First-principles data

zinc-blende SnC was studied in DFT (LDA), where its shear modulus (VRH average) equals 93.05 GPa, its polycrystalline Young's modulus (Hill) equals 229.9 GPa, its elastic constant C11 equals 223.9 GPa, its elastic constant C12 equals 105.1 GPa and its elastic constant C44 equals 125.8 GPa.
Within PET-OMat-S (machine-learned potential), ZnAl₆SiN₈ (#6) is found to have a shear modulus (VRH average) of 119.9 GPa and a polycrystalline Young's modulus (Hill) of 296.9 GPa.
Within PET-OMat-S (machine-learned potential), Al₄PAsSb₂ (#6) is found to have a shear modulus (VRH average) of 35.16 GPa, a polycrystalline Young's modulus (Hill) of 88.05 GPa, an isotropic Poisson ratio (VRH) of 0.252, an empirically predicted hardness H_V of 5.309 GPa, a longitudinal wave velocity of the polycrystalline aggregate of 5.376 km/s and a transverse wave speed c_T in a polycrystalline solid of 3.094 km/s.
Within SevenNet-l3i5 (machine-learned potential), SbMnO₃ (#194) is found to have a shear modulus (VRH average) of 43.04 GPa, a polycrystalline Young's modulus (Hill) of 116.8 GPa, an elastic constant C11 of 177.7 GPa, an elastic constant C12 of 122.7 GPa, an elastic constant C13 of 108.2 GPa and an elastic constant C33 of 189.0 GPa.
Na₂PdAs₂ (#63) was studied in PET-OMat-S (machine-learned potential), where its shear modulus (VRH average) equals 10.06 GPa, its polycrystalline Young's modulus (Hill) equals 26.58 GPa, its isotropic Poisson ratio (VRH) equals 0.321, its longitudinal wave velocity of the polycrystalline aggregate equals 2.978 km/s, its transverse wave speed c_T in a polycrystalline solid equals 1.529 km/s and its elastic-constant Debye temperature T_D equals 178.4 K.
Within SevenNet-0 (machine-learned potential), SnSiO₄ (#216) is found to have a shear modulus (VRH average) of 23.74 GPa, a polycrystalline Young's modulus (Hill) of 66.09 GPa, an elastic constant C11 of 118.5 GPa, an elastic constant C12 of 93.64 GPa, an elastic constant C44 of 36.56 GPa and an isotropic Poisson ratio (VRH) of 0.392.
Within DFT-PBEsol, AlIn₃PSb₃ (#160) is found to have a shear modulus (VRH average) of 23.97 GPa, a polycrystalline Young's modulus (Hill) of 61.90 GPa, an elastic constant C11 of 86.16 GPa, an elastic constant C12 of 33.47 GPa and an elastic constant C13 of 28.04 GPa.
In₂AlP₂As (#156) (at the lattice parameters of In₂GaP₂As) was studied in MACE-MPA-0 (machine-learned potential), where its shear modulus (VRH average) equals 29.11 GPa, its polycrystalline Young's modulus (Hill) equals 76.36 GPa, its elastic constant C11 equals 115.6 GPa, its elastic constant C12 equals 49.18 GPa, its elastic constant C13 equals 38.50 GPa and its elastic constant C33 equals 124.0 GPa.
Y₃Sc₄GaN₈ (#47) was studied in PET-OMat-S (machine-learned potential), where its shear modulus (VRH average) equals 114.8 GPa and its polycrystalline Young's modulus (Hill) equals 281.8 GPa.
Within MACE-MPA-0 (machine-learned potential), Cs₂AgAlF₆ (#225) is found to have a shear modulus (VRH average) of 10.22 GPa, a polycrystalline Young's modulus (Hill) of 28.30 GPa, an elastic constant C11 of 45.89 GPa, an elastic constant C12 of 38.20 GPa, an elastic constant C44 of 19.20 GPa and an isotropic Poisson ratio (VRH) of 0.384.
Within PET-OMat-S (machine-learned potential), ZrCoAuIn (#99) is found to have a shear modulus (VRH average) of 18.30 GPa, a polycrystalline Young's modulus (Hill) of 51.57 GPa, an elastic constant C11 of 112.2 GPa, an elastic constant C12 of 72.88 GPa, an elastic constant C13 of 95.40 GPa and an elastic constant C33 of 124.2 GPa.
anti-Ruddlesden–Popper Ca₄Bi₂O was studied in DFT (LDA), where its shear modulus (VRH average) equals 35.72 GPa, its polycrystalline Young's modulus (Hill) equals 87.42 GPa, its elastic constant C11 equals 111.0 GPa, its elastic constant C12 equals 25.67 GPa and its elastic constant C13 equals 26.67 GPa.
Al₄PAs₃ (#38) was studied in GFN1-xTB (tight binding), where its shear modulus (VRH average) equals 30.38 GPa, its polycrystalline Young's modulus (Hill) equals 79.41 GPa, its isotropic Poisson ratio (VRH) equals 0.307, its empirically predicted hardness H_V equals 4.588 GPa, its longitudinal wave velocity of the polycrystalline aggregate equals 5.576 km/s and its transverse wave speed c_T in a polycrystalline solid equals 2.944 km/s.
La2TiNbO7 (Ama2) was studied in MACE-MPA-0 (machine-learned potential), where its shear modulus (VRH average) equals 43.74 GPa, its polycrystalline Young's modulus (Hill) equals 114.1 GPa, its isotropic Poisson ratio (VRH) equals 0.305, its longitudinal wave velocity of the polycrystalline aggregate equals 5.308 km/s, its transverse wave speed c_T in a polycrystalline solid equals 2.813 km/s and its elastic-constant Debye temperature T_D equals 383.9 K.
Within MACE-MPA-0 (machine-learned potential), Ga₂AlN₂As (#156) is found to have a shear modulus (VRH average) of 43.64 GPa, a polycrystalline Young's modulus (Hill) of 113.7 GPa, an elastic constant C11 of 149.3 GPa, an elastic constant C12 of 62.76 GPa, an elastic constant C13 of 65.47 GPa and an elastic constant C33 of 183.6 GPa.
ZrMoN2 (P-6m2) was studied in PET-OMAD-S (machine-learned potential), where its shear modulus (VRH average) equals 118.4 GPa, its polycrystalline Young's modulus (Hill) equals 310.8 GPa, its elastic constant C11 equals 419.4 GPa, its elastic constant C12 equals 195.4 GPa, its elastic constant C13 equals 208.3 GPa and its elastic constant C33 equals 428.7 GPa.
Within DFT-PBE, PtNi2TeO6 (R3) is found to have a shear modulus (VRH average) of 46.88 GPa, a polycrystalline Young's modulus (Hill) of 126.9 GPa, an elastic constant C11 of 220.8 GPa, an elastic constant C12 of 134.4 GPa, an elastic constant C13 of 115.2 GPa and an elastic constant C33 of 160.6 GPa.
Ga2AlSbAs2 (I-4m2) was studied in DFT-PBEsol, where its shear modulus (VRH average) equals 36.82 GPa, its polycrystalline Young's modulus (Hill) equals 92.54 GPa, its elastic constant C11 equals 121.0 GPa, its elastic constant C12 equals 24.17 GPa and its elastic constant C13 equals 46.23 GPa.
SrTi₃O₆ (#123) was studied in MACE-MPA-0 (machine-learned potential), where its shear modulus (VRH average) equals 26.64 GPa, its polycrystalline Young's modulus (Hill) equals 76.13 GPa, its elastic constant C11 equals 292.8 GPa, its elastic constant C12 equals 147.8 GPa, its elastic constant C13 equals 105.5 GPa and its elastic constant C33 equals 303.7 GPa.
Ga4Al3As7 (R3m) was studied in PET-OMat-S (machine-learned potential), where its shear modulus (VRH average) equals 39.16 GPa, its polycrystalline Young's modulus (Hill) equals 97.20 GPa, its isotropic Poisson ratio (VRH) equals 0.241, its empirically predicted hardness H_V equals 5.914 GPa, its longitudinal wave velocity of the polycrystalline aggregate equals 5.091 km/s and its transverse wave speed c_T in a polycrystalline solid equals 2.974 km/s.
Ni₂Cu₂N (#123) was studied in SevenNet-0 (machine-learned potential), where its shear modulus (VRH average) equals 52.72 GPa, its polycrystalline Young's modulus (Hill) equals 146.2 GPa, its elastic constant C11 equals 328.5 GPa, its elastic constant C12 equals 154.3 GPa, its elastic constant C13 equals 154.3 GPa and its elastic constant C33 equals 352.9 GPa.
HfWN (#157) was studied in SevenNet-0 (machine-learned potential), where its shear modulus (VRH average) equals 70.75 GPa, its polycrystalline Young's modulus (Hill) equals 194.6 GPa, its elastic constant C11 equals 353.2 GPa, its elastic constant C12 equals 211.3 GPa, its elastic constant C13 equals 212.0 GPa and its elastic constant C33 equals 366.3 GPa.
Within MACE-MPA-0 (machine-learned potential), IrCu3Al8 (C2) is found to have a shear modulus (VRH average) of 43.55 GPa, a polycrystalline Young's modulus (Hill) of 116.9 GPa, an isotropic Poisson ratio (VRH) of 0.342, a longitudinal wave velocity of the polycrystalline aggregate of 5.764 km/s, a transverse wave speed c_T in a polycrystalline solid of 2.823 km/s and an elastic-constant Debye temperature T_D of 381.4 K.
WNbSi₄ (#123) was studied in MACE-MPA-0 (machine-learned potential), where its shear modulus (VRH average) equals 157.6 GPa, its polycrystalline Young's modulus (Hill) equals 389.7 GPa, its elastic constant C11 equals 388.4 GPa, its elastic constant C12 equals 168.7 GPa, its elastic constant C13 equals 141.8 GPa and its elastic constant C33 equals 551.4 GPa.
low cristobalite (SiO₂) was studied in DFT (r2SCAN), where its shear modulus (VRH average) equals 42.41 GPa, its polycrystalline Young's modulus (Hill) equals 64.62 GPa, its elastic constant C11 equals 57.20 GPa, its elastic constant C12 equals 4.72 GPa, its elastic constant C13 equals -9.05 GPa and its elastic constant C33 equals 46.73 GPa. In the lab, it shows a shear modulus of 39.1 GPa (α-cristobalite, 298 K, Voigt-Reuss-Hill average), a Young's modulus of 65 GPa (low cristobalite, 296 K), a C11 of 59.4 GPa (single crystal, Brillouin scattering), a C12 of 3.8 GPa (single crystal, Brillouin scattering), a C13 of -4.4 GPa (Brillouin scattering) and a C33 of 42.4 GPa (single crystal, Brillouin scattering).
Within DFT-PBE, NaLaTi₂O₆ (#123) (under an applied pressure of 12 GPa) is found to have a shear modulus (VRH average) of 105.3 GPa, a polycrystalline Young's modulus (Hill) of 273.8 GPa, an elastic constant C11 of 407.8 GPa, an elastic constant C12 of 117.0 GPa and an elastic constant C13 of 152.8 GPa.
wurtzite SiGe (P63mc) was studied in PET-MAD-S 1.6 (machine-learned potential), where its shear modulus (VRH average) equals 49.00 GPa, its polycrystalline Young's modulus (Hill) equals 122.1 GPa, its structural energy difference relative to the P3m1 form equals 18.43 meV/atom, its isotropic Poisson ratio (VRH) equals 0.246, its empirically predicted hardness H_V equals 7.399 GPa and its longitudinal wave velocity of the polycrystalline aggregate equals 6.104 km/s.
Within SevenNet-l3i5 (machine-learned potential), Bi₂CTe (#8) is found to have a shear modulus (VRH average) of 23.12 GPa, a polycrystalline Young's modulus (Hill) of 59.91 GPa, an isotropic Poisson ratio (VRH) of 0.295, a longitudinal wave velocity of the polycrystalline aggregate of 2.931 km/s, a transverse wave speed c_T in a polycrystalline solid of 1.579 km/s and an elastic-constant Debye temperature T_D of 179.6 K.
Ca₃AsSb (#25) was studied in PET-OMAD-S (machine-learned potential), where its shear modulus (VRH average) equals 11.26 GPa, its polycrystalline Young's modulus (Hill) equals 30.01 GPa, its isotropic Poisson ratio (VRH) equals 0.333, its longitudinal wave velocity of the polycrystalline aggregate equals 3.874 km/s, its transverse wave speed c_T in a polycrystalline solid equals 1.939 km/s and its elastic-constant Debye temperature T_D equals 197.7 K.
FeMn₂CSn (#123) was studied in MACE-MPA-0 (machine-learned potential), where its shear modulus (VRH average) equals 75.92 GPa, its polycrystalline Young's modulus (Hill) equals 192.2 GPa, its elastic constant C11 equals 259.4 GPa, its elastic constant C12 equals 46.75 GPa, its elastic constant C13 equals 83.05 GPa and its elastic constant C33 equals 294.3 GPa.
Within DFT (r2SCAN), Na₂TaNbO₆ (#123) is found to have a shear modulus (VRH average) of 116.9 GPa, a polycrystalline Young's modulus (Hill) of 294.9 GPa, an elastic constant C11 of 463.2 GPa, an elastic constant C12 of 77.72 GPa and an elastic constant C13 of 77.67 GPa.
Cd₅SSe₂Te₂ (#44) was studied in PET-OMAD-S+D3(BJ) (machine-learned potential), where its shear modulus (VRH average) equals 13.77 GPa, its polycrystalline Young's modulus (Hill) equals 38.01 GPa, its isotropic Poisson ratio (VRH) equals 0.380, its longitudinal wave velocity of the polycrystalline aggregate equals 3.499 km/s, its transverse wave speed c_T in a polycrystalline solid equals 1.538 km/s and its elastic-constant Debye temperature T_D equals 168.8 K.